DFT results

We ran PBEsol on B2 ZnCu and found that its cell volume per atom is 12.4 Å³/atom. Experimentally, it has a volume of 12.77 Å³/atom (diffraction).

When calcite-type iron borate (-0.8% [0001] uniaxial strain) is calculated with r2SCAN (remark: not the ground state), the largest local spin magnetic moment μ_spin is 4.211 Bohr magnetons, the energy difference ΔE with respect to the unstrained lattice is 0.434 meV per atom and the uniaxial stress σ (positive in tension) is -1.576 GPa. When unstrained FeBO3 (R-3c) is measured, the ordered moment is 4.7 μB (for Fe, at 77 K).